DFT results

Formula, System, measured, Functional, Volume per atom [A^3/atom]
orthorhombic TiNiSi, +2% biaxial strain parallel to (001), unstrained TiNiSi (Pnma): volume = 13.19 Å³/atom (diffraction), DFT-LDA, 13